| compound | space group | theory | average volume per atom [Å³ per atom] | expt. |
|---|---|---|---|---|
| IrFe2 | P4/nmm, tetragonal | r2SCAN meta-GGA | 13.0 | - |
| FeMoO4(OH) | C2/c | r2SCAN+U | 12.8 | - |
| BeSiN2 | Cmmm | r2SCAN meta-GGA | 8.6 | BeSiN2 (Pna21): volume 8.36 Å³/atom (diffraction) |
| CuMoSi2 | P4/nmm, tetragonal | r2SCAN meta-GGA | 13.3 | - |
| Sn2MnLiS6 | C2/m, monoclinic | DFT (PBE) | 21.9 | - |
| PaGe2Si | P4/mmm | r2SCAN meta-GGA | 18.6 | - |
| BaMn2P2O8 | P1, triclinic | r2SCAN meta-GGA | 15.2 | - |
| HfCdF6 | Fm-3m, cubic | HSE06 hybrid DFT | 19.0 | - |
| HgIBr | P212121 | r2SCAN+rVV10 | 36.1 | - |
| LiVO2 | P63mc | r2SCAN meta-GGA | 8.8 | - |
| KBa2SnS4Cl | I4/mcm | DFT (PBE) | 30.3 | - |
| Cu2ZnSnS4 | I-42m | r2SCAN meta-GGA | 19.8 | Cu2ZnSnS4 (I-4): volume 20.02 Å³/atom (293 K, diffraction) |
| FeF2 | C2/m | r2SCAN+U | 12.1 | FeF2 (P42/mnm): volume 12.17 Å³/atom (diffraction) |
| CdBrCl | P-3m1 | HSEsol | 28.2 | - |
| Mn2As2O7 | P-31m, trigonal | r2SCAN meta-GGA | 14.5 | Mn2As2O7 (C2/m): volume 12.57 Å³/atom (295 K, diffraction) |
| G-phase Ni16Ti6Ge7 | - | r2SCAN meta-GGA | 12.4 | - |